| compound | symmetry | system | functional | remark | calculated band gap [eV] | expt. |
|---|---|---|---|---|---|---|
| hexagonal Laves phase Co₃Mn₂Ge | - | - | PBEsol+DMFT | - | 0.0 | - |
| C15b Ni₄LaMg | - | -3% biaxial strain in the (001) plane | LDA | - | 0.0 | unstrained Ni4LaMg (F-43m): band gap = 0 eV (a metal, no gap) |
| calcium silver tin arsenide (Ca₃Ag₂Sn₂As₄) | P-3m1 | - | HSE06 | - | 0.0 | - |
| TiO | P-62m | -0.75% biaxial strain in the (0001) plane | HSE03 | - | 0.0 | - |
| C₁₀H₄F₂O₂Se | Pnma | - | optPBE-vdW | - | 3.0 | - |
| Ti6Al2O | P-3m1 | - | LAK | - | 0.0 | - |
| cesium tin iodide (Cs₂SnI₆) | Fm-3m | - | r2SCAN | - | 0.5 | - |
| Si₅Ge₃Sn₂ | Cm | - | r2SCAN | - | 0.3 | - |
| Sc₂CF₂ | R-3m | +0.75% shear strain between [11-20] and [0001] | rev-vdW-DF2 | - | 1.0 | - |
| Pt-Cu-Pb compound PtCu₆Pb | P-6m2 | - | PBEsol | - | 0.0 | - |
| MnAu9Pt2 | P4/mmm | - | r2SCAN | - | 0.0 | - |
| In₃B₂As₅ | Imm2 | +3% biaxial strain in the (100) plane | LAK | - | 0.0 | - |
| strontium magnesium lead nitride (SrMg₃PbN₄) | P-1 | P1 order with 27% unlike pairs | evGW@r2SCAN | doubtful: a label or description may not fit the structure that was computed | 1.5 | - |
| La-Zn-Al compound LaZn₃Al | I4mm | at 2 GPa | r2SCAN | - | 0.0 | - |
| In2GaTe2S | P4mm | at 3 GPa | TM | - | 0.0 | - |
| Mg2ScPd9 | R-3m | at 12 GPa | SOGGA11 | - | 0.0 | - |
| lanthanum yttrium lutetium oxide (La₂Y₃LuO₉) | P3m1 | -0.8% biaxial strain in the (10-10) plane | PBEsol | - | 3.8 | - |
| B2 InRh | - | +1.5% uniaxial strain along [111], other dimensions held | HSE06 | - | 0.0 | - |
| C₁₀H₁₀O₄Te₂ | P-1 | at 1 GPa | r2SCAN+D4+SOC | - | 2.6 | - |
| ZrTiO4 | Pmmm | -2.4% uniaxial strain along [010] | PBEsol | - | 1.9 | unstrained ZrTiO4 (alloy, Pbcn): band gap = 3.65 eV (diffuse reflectance at room temperature) |
| indium gallium antimonide (InGa₄Sb₅) | Cm | - | revPBE0 | - | 1.0 | - |
| Sn₂GeSi₅ | P1 | - | HSE12 | - | 0.9 | - |
| γ-glycine (C2H5NO2) | P31 | at 2 GPa | HSE06+D3 | - | 6.9 | C2H5NO2 (P31) at ambient pressure: optical gap = 4.86 eV (UV-vis transmission) |
| niobium sulfide (NbS₂) | P-6m2 | at 2 GPa | r2SCAN+D3(BJ) | - | 0.0 | NbS2 (phase not stated) at ambient pressure: band gap = 0 eV (a metal, no gap) |